First-principles data

In experiments on TaAl3 (I4/mmm), the volume is 15.75 Å³/atom (293 K, diffraction). DFT-PBE gives D022 TaAl3 (I4/mmm) a volume of 16 Å³ per atom.
DFT-PBE predicts that Zr2GeSi3 (C2/m) has a volume of 17 Å³ per atom.